Computed values

Mg5ZnN4 (space group Pmmn) | DFT-HSE06 | ε_inf: 5.01 | refr. index: 2.24 | birefringence magnitude: 0.097 | sub-bandgap reflectance: 0.146 | electronic contribution to the polarizability: 16.6 Å³ per formula unit
MoN2 (space group P-6m2) | DFT-r2SCAN | Frohlich constant for electrons: 0.001 | electron polaron stabilization energy: 0.12 meV | polaronic electron mass: 0.62 mₑ | valence-band Fröhlich constant: 0.001 | E_bind of the hole polaron: 0.079 meV | effective mass of the hole polaron: 0.43 mₑ
MoO2(HPO4)·H2O (space group P2_1/m) | r2SCAN+rVV10 | cell volume per atom: 11.5 A^3/atom [measured: volume = 11.65 Å³/atom (diffraction)]
HgSnS (space group P3m1) | r2SCAN+rVV10 and r2SCAN | maximum effective transverse piezoelectric coefficient e_31,f: 0.66 C m⁻² | maximum energy harvesting figure of merit: 3.6 GPa